First-principles data

Ba2LaFeO6 (Fm-3m) was studied in GW (G₀W₀@r²SCAN), where its calculated largest energy gap near the Fermi level equals 1.756 eV and its calculated HOMO-LUMO gap equals 1.756 eV.
A neutral missing Ba atom (site 1 of 2) in WSc₂Ba₃O₉ (P3̄m1, No. 164) (30 atoms per supercell) was studied in DSH (remark: doubtful: the moment doesn't fit the electron count, so bands are partly filled on this k-mesh), where its calculated largest energy gap near the Fermi level equals 1.734 eV, its calculated HOMO-LUMO gap equals 0.000 eV, its M_tot per cell equals 1.5 μB and its highest spin magnetic moment among all atomic sites equals 0.595 μB.
In the lab, undoped SiO2 (amorphous, fused silica) shows a band gap of 9.0 eV (298 K). A substitutional Zn impurity at the Si site (site 2 of 2) in moganite (silica) (1/18 substitution) was studied in HSE06 hybrid DFT, where its calculated largest energy gap near the Fermi level equals 4.857 eV, its calculated HOMO-LUMO gap equals 1.656 eV, its M_tot per cell equals 2 μB and its highest spin magnetic moment among all atomic sites equals 0.686 μB.
When undoped MgSiN2 (wurtzite-type superstructure, orthorhombic, Pna21) is measured, the band gap is 5.6 eV (powder, X-ray absorption and emission spectroscopy). A substitutional Ca impurity at the Mg site in beta-NaFeO2-type magnesium silicon nitride (1/8 substitution) was studied in TASK, where its calculated largest energy gap near the Fermi level equals 5.747 eV and its calculated HOMO-LUMO gap equals 5.747 eV.
Zn substituting for In (site 1 of 2) in In2Al5As7 (R3m) (1 in 6) was studied in DFT (PBEsol) (remark: doubtful: it relaxed to a cell whose proportions differ from the given one's by over 8%), where its calculated largest energy gap near the Fermi level equals 0.751 eV and its calculated HOMO-LUMO gap equals 0.000 eV.
AlInSe₃ (Cc, No. 9) was studied in DD-r²SCANH, where its calculated largest energy gap near the Fermi level equals 2.401 eV and its calculated HOMO-LUMO gap equals 2.401 eV.
Within r²SCAN+rVV10, a neutral missing O atom (3-fold site) in LiMnPO₄ (lithium manganese phosphate) (Cmcm, No. 63) (28 atoms per supercell) (remark: not the ground state) is found to have a calculated largest energy gap near the Fermi level of 2.404 eV and a calculated HOMO-LUMO gap of 2.404 eV.
Within HSE06 hybrid DFT, a neutral missing As atom in BeSrAsH (P3m1, No. 156) (36 atoms per supercell) is found to have a calculated largest energy gap near the Fermi level of 1.082 eV and a calculated HOMO-LUMO gap of 0.000 eV.